Computed values

[PBE0@PBE] Br1 Mo1 Te4 (P-1), at p = 4 GPa: calculated Eg (direct) = 1.634 eV
[PBE0@PBE] ferroelectric lithium tantalate (R3c), (0001) in-plane biaxial strain of -1%: calculated Eg (direct) = 6.306 eV [experiment: unstrained LiTaO3 (R3c): smallest direct gap 4.9 eV (298 K)]
[HSE06@PBE] Al1 As4 Ga3 (Pm): calculated Eg (direct) = 1.438 eV [experiment: Ga0.75Al0.25As (alloy, F-43m): band gap 1.81 eV (film, 300 K, direct, reflectivity)]
[HSEsol] Ca3Zn6As3BiP2 (P31m), -0.8% uniaxial strain along [11-20]: calculated Eg (direct) = 1.073 eV
[HSE06@PBE] Ge4 O1 S3 (Pm), uniaxially strained by -0.8% along [010]: calculated Eg (direct) = 1.949 eV
[PBEsol] Al1 In2 Sb3 (I-4m2), lattice parameters set to Ga2AlSb3 values: calculated Eg (direct) = 0.942 eV
[PBEsol] Na4MoWO8 (F-43m), +2.4% uniaxial strain along [110], other dimensions held: calculated Eg (direct) = 4.550 eV
[PBEsol0] Mg2 S1 Se1 (P3m1): calculated Eg (direct) = 4.421 eV
[HSE06@PBE] In2 S1 Se1, two-dimensional crystal, in-plane εxx = εyy = +1%: calculated Eg (direct) = 2.167 eV
[HSE06] Ag1 Al2 Cu1 Se4 (I-4): calculated Eg (direct) = 2.194 eV
[HSE06@PBE] CaF2 (Fm-3m), +0.5% biaxial strain in the (111) plane: calculated Eg (direct) = 10.11 eV [experiment: unstrained CaF2 (Fm-3m): smallest direct gap 12.1 eV (far-UV reflectance)]
[HSE06@PBE] Cd1 Mg1 Se2 (P3m1): calculated Eg (direct) = 2.337 eV
[HSE06@PBE] rutile SnO2 (P42/mnm), +2% biaxial strain in the (001) plane: calculated Eg (direct) = 2.552 eV [experiment: unstrained SnO2 (P42/mnm): band gap 3.47 eV (298 K)]
[PBE+D3(BJ)] ilmenite-type zinc metastannate, at p = 4.5 GPa: calculated Eg (direct) = 1.731 eV [experiment: ZnSnO3 (R-3) at ambient pressure: optical gap 3.7 eV (at an unstated temperature, by optical absorption)]
[PBE0] FeGa3 (iron trigallide) (P42/mnm), +2.4% biaxial strain in (001), no Poisson relaxation: calculated Eg (direct) = 1.994 eV
[HSE06@PBE] Li2TaNbO6 (R-3), -3.6% uniaxial strain along [0001], other dimensions held: calculated Eg (direct) = 4.865 eV